When CaIrO3 (Cmcm) is measured, the volume is 11.34 Å³/atom (diffraction).
Task: estimate the MACE-MPA-0 (machine-learned potential) result for post-perovskite calcium iridate.
Answer: cell volume per atom 11.6 Å3/atom

Q: What does PBEsol give for Sc3SiC in Pm-3m?
A: The Hill-averaged Poisson ratio is 0.183.

Q: What does r2SCAN+D3(BJ) give for a neutral Mo vacancy (next to 6 S) in NbMo3S7Se in Cm (24-atom cell) (remark: doubtful: the cell, or its vacuum, may be too small for this result)?
A: The electronic density of states near the Fermi level (within about 0.4 eV) is 0.142 states/eV per atom.

Q: What does PBEsol give for TiPdNiAl in F-43m?
A: The lowest zone-center optical phonon frequency (negative if imaginary) is 85.70 cm⁻¹.

Task: estimate the r2SCAN result for InSb3Se6 in P21/m.
Answer: CBM effective mass 0.27 m_e

Task: estimate the r2SCAN result for a (100) film of Mg2Ir3Zn6 (about 9 Å thick (on the ordered crystal's own axes), with Cd for the outermost Mg).
Answer: electronic density of states near the Fermi level (within about 0.2 eV) 0.430 states/eV per atom

Task: estimate the PBEsol result for Co5Sb4 in I4/m.
Answer: calculated bandgap 0.00 eV

Task: estimate the PBEsol result for MgCd3Ge2 in Pn-3m.
Answer: calculated bandgap 0.00 eV

Q: What does PBEsol give for the (11-20) surface of Rh3Co4 in R3m (5.2 Å film)?
A: The calculated bandgap is 0.00 eV.

Task: estimate the PBEsol result for Cd5STeSe3 in Cm (remark: doubtful: the cell and its end members may not have kept one structure).
Answer: ΔH_mix relative to Cd5SSe4 (I4/m) and Cd5STe4 (I4/m) 11.05 meV atom⁻¹

Q: What does LDA give for MgHgTe2(110) surface in I-42d (11.4 Å film) (remark: doubtful: it includes the strain energy of another functional's geometry)?
A: The surface energy per unit area is 0.33 J m-2.

Task: estimate the vdW-DF2 result for TaNbCo2(010) surface in P21/m (7.8 Å film).
Answer: calculated bandgap 0.00 eV